r²SCAN, from the Fermi surface gives 1T-Te2Ti in P-3m1 an average plasma frequency (r2SCAN) of 3.01 eV.

When PdTe2 (P-3m1) is measured, the plasma energy is 4.5 eV (roughly, in the basal plane, at a low temperature, from the optical conductivity's spectral weight, on a single crystal). r²SCAN, from the Fermi surface gives CdI2-type PdTe2 an average plasma frequency (r2SCAN) of 5.71 eV.